[PET-MAD-S 1.6 (machine-learned potential)] monoclinic K3RbCs2At6 (#8): transverse wave speed c_T in a polycrystalline solid = 0.804 km/s, θ_D from elastic constants = 70.48 K
[PBEsol] monoclinic SnSrS2 (#11): transverse wave speed c_T in a polycrystalline solid = 2.356 km/s, θ_D from elastic constants = 265.0 K
[HISS+SOC] orthorhombic Au2RbPS4 (#23): transverse wave speed c_T in a polycrystalline solid = 1.218 km/s, θ_D from elastic constants = 135.3 K
[PBEsol] tetragonal Al3GaIn4P8 (#115): transverse wave speed c_T in a polycrystalline solid = 3.138 km/s, θ_D from elastic constants = 367.6 K
[PET-OMat-S (machine-learned potential)] Cs2Li2Cd2Te3Se (C2): transverse wave speed c_T in a polycrystalline solid = 1.399 km/s, θ_D from elastic constants = 143.1 K
[GFN1-xTB (tight binding)] orthorhombic Al2Ga2P3Sb (#35): transverse wave speed c_T in a polycrystalline solid = 2.971 km/s, θ_D from elastic constants = 347.9 K
[PBEsol] orthorhombic Au2Cs2Se3S (#38): transverse wave speed c_T in a polycrystalline solid = 1.340 km/s, θ_D from elastic constants = 142.2 K
[PBEsol] tetragonal NiPd4 (#139): transverse wave speed c_T in a polycrystalline solid = 2.467 km/s, θ_D from elastic constants = 344.0 K
[PBEsol] Ti2Co3Al (P4/mmm): transverse wave speed c_T in a polycrystalline solid = 3.451 km/s, θ_D from elastic constants = 497.4 K
[PBEsol] rhombohedral IrTi3Sc2 (#166): transverse wave speed c_T in a polycrystalline solid = 2.263 km/s, θ_D from elastic constants = 289.3 K
[r2SCAN] orthorhombic zirconium monogermanide (ZrGe) (#63): transverse wave speed c_T in a polycrystalline solid = 3.116 km/s, θ_D from elastic constants = 388.6 K
[PBEsol] Mg4STe2Se (Pm): transverse wave speed c_T in a polycrystalline solid = 2.025 km/s, θ_D from elastic constants = 221.8 K
[LDA] tetragonal Sn2HgZnAs4 (#82): transverse wave speed c_T in a polycrystalline solid = 2.176 km/s, θ_D from elastic constants = 244.7 K
[PBEsol] monoclinic Nb3Ta3As3Sb2P (#5): transverse wave speed c_T in a polycrystalline solid = 2.916 km/s, θ_D from elastic constants = 369.1 K
[r2SCAN] EuMoCoP2 (I-4m2) (remark: doubtful: it relaxed to a cell whose proportions differ from the given one's by over 8%): transverse wave speed c_T in a polycrystalline solid = 2.078 km/s, θ_D from elastic constants = 267.5 K
[PBEsol] trigonal Rh9Cr2V (#164): transverse wave speed c_T in a polycrystalline solid = 3.959 km/s, θ_D from elastic constants = 553.7 K
[r2SCAN] TiAl3 (P63/mmc): transverse wave speed c_T in a polycrystalline solid = 4.828 km/s, θ_D from elastic constants = 636.6 K; vs expt.: TiAl3 (I4/mmm): Debye temperature 681 K (single crystal, 295 K, from elastic constants, ultrasonic velocities)
[PBEsol] orthorhombic HgMg3SSe3 (#38): transverse wave speed c_T in a polycrystalline solid = 1.869 km/s, θ_D from elastic constants = 211.9 K
[PBEsol] monoclinic LaAcK2S4 (#10): transverse wave speed c_T in a polycrystalline solid = 2.356 km/s, θ_D from elastic constants = 253.0 K
[PBEsol] orthorhombic CdSrBaAs2 (#36): transverse wave speed c_T in a polycrystalline solid = 2.148 km/s, θ_D from elastic constants = 229.8 K
[MACE-MPA-0 (machine-learned potential)] monoclinic Zn3MgHg2S6 (#8): transverse wave speed c_T in a polycrystalline solid = 2.120 km/s, θ_D from elastic constants = 249.4 K
[r2SCAN] tetragonal CdFe2Y3 (#123) (remark: doubtful: it relaxed to a cell whose proportions differ from the given one's by over 8%): transverse wave speed c_T in a polycrystalline solid = 2.301 km/s, θ_D from elastic constants = 268.7 K
[r2SCAN] tetragonal CoAg2Sr2O2S2 (#139): transverse wave speed c_T in a polycrystalline solid = 2.685 km/s, θ_D from elastic constants = 345.4 K
[PET-OMAD-S (machine-learned potential)] wurtzite germanium carbide (#186): transverse wave speed c_T in a polycrystalline solid = 5.062 km/s, θ_D from elastic constants = 726.4 K